perovskite ScSmO3
functional: r2SCAN meta-GGA
isotropic shear modulus: 89.4 GPa
isotropic Young's modulus: 230 GPa
isotropic Poisson's ratio: 0.284
c11: 314 GPa
c12: 122 GPa
c13: 132 GPa

CdCl2-type NiCl2 (R-3m)
functional: DFT (PBE)
remark: of the electrons alone, at long wavelengths
refractive index (RI): 2.05
Δn: 0.621

skutterudite Ru4CeSb12
functional: HSE06 hybrid DFT
spin contribution to the Ce magnetic moment: 1.04 μB

B2 AlIr (Pm-3m)
functional: OFR2
formation energy per atom: -0.93 eV/atom
experimental value: formation enthalpy -185 kJ/mol (give or take 0.018, by direct synthesis calorimetry)

modified-fluorite RuO2
functional: rev-vdW-DF2
bulk modulus B: 295 GPa
experimental value: bulk modulus 399 GPa (cubic Pa-3)

CdNa2Ge2S6 (Cc), on the r2SCAN structure
functional: G₀W₀@r2SCAN
calculated minimum direct band gap: 4.07 eV

ZnEr2BaO5 (Pnma)
functional: r2SCANh
ion-clamped dielectric constant: 3.99

TiAg2Cs2S4 (P4_2/mcm)
functional: r2SCAN+rVV10
cell volume per atom: 27.2 Å³/atom
experimental value: volume 27.35 Å³/atom (153 K, diffraction)

tetragonal TlS (I4/mcm)
functional: r2SCAN+rVV10
cell volume per atom: 25.8 Å³/atom
experimental value: volume 25.76 Å³/atom (diffraction)

Ni3TeO6 (R3)
functional: RPBE
cell volume per atom: 11.0 Å³/atom
experimental value: volume 10.34 Å³/atom (diffraction)

zinc-blende CdTe (F-43m)
functional: revTPSS
cell volume per atom: 35.1 Å³/atom
experimental value: volume 34.01 Å³/atom (diffraction)

orthorhombic CrAs
functional: MS2
formation energy per atom: -0.36 eV/atom

B1 RbCl
functional: PBE+D3
bulk modulus B: 16 GPa
experimental value: bulk modulus 15.58 GPa (NaCl structure, ultrasonic)

Cs2AgSbCl6 double perovskite (Fm-3m)
functional: r2SCAN+D3
cell volume per atom: 30.1 Å³/atom
experimental value: volume 30.32 Å³/atom (213 K, diffraction)

cubic SrCl2
functional: BEEF-vdW
bulk modulus B: 31 GPa
experimental value: bulk modulus 34.3 GPa (195 K, from ultrasonic pulse-echo elastic constants)

wolframite-type WMnO4
functional: revPBE+D3
remark: D3 may have made this false
spin contribution to the Mn magnetic moment: 3.94 μB
experimental value: ordered moment 4.5 μB (wolframite, monoclinic P2/c, for Mn, 9 K, neutron diffraction)